{"compound": "TiMo", "space_group": "Cmmm", "method": "DFT-LDA", "density of states within about 0.2 eV of the Fermi level [states/eV per atom]": 1.067, "mean Fermi velocity [10⁵ m/s]": 4.934}
{"compound": "CsYHgSe3", "space_group": "Cmcm", "method": "HSE06@PBE", "calculated band gap [eV]": 2.3, "experimental value": "band gap 2.54 eV (orthorhombic, single crystal, (001) face, measured on (001) crystal face)"}
{"compound": "InSbSe2Te", "system": "sheet", "method": "MACE-MPA-0+D3(BJ) (machine-learned potential)", "mean in-plane Young's modulus of the sheet [N/m]": 39.18}
{"compound": "ordered Sc0.5In0.5N", "space_group": "C2/m", "system": "+2.25% equibiaxial strain in (001), other strain components zero", "method": "DFT-LDA", "mean distance to the nearest neighbour [Å]": 2.260, "shortest distance from N to its first shell of neighbours [Å]": 2.219, "longest distance from N to its first shell of neighbours [Å]": 2.362}
{"compound": "bcc Fe", "system": "(001)-plane biaxial strain: +1%", "method": "DFT (PBEsol)", "volume [Å³ per atom]": 11, "experimental value": "unstrained Fe (Im-3m): volume 11.70 Å³/atom (8 K, diffraction)"}
{"compound": "PtNiSi", "space_group": "F-43m", "method": "DFT (PBE)", "lowest optical phonon at the zone centre (negative if imaginary) [cm⁻¹]": 173.3}
{"compound": "L12 Pt3Sn", "method": "DFT-LDA", "density of states within about 0.2 eV of the Fermi level [states/eV per atom]": 0.299, "mean Fermi velocity [10⁵ m/s]": 2.976}
{"compound": "Ni3Cu3Al2", "space_group": "P-4m2", "method": "DFT (PBEsol)", "lowest optical phonon at the zone centre (negative if imaginary) [cm⁻¹]": 153.3}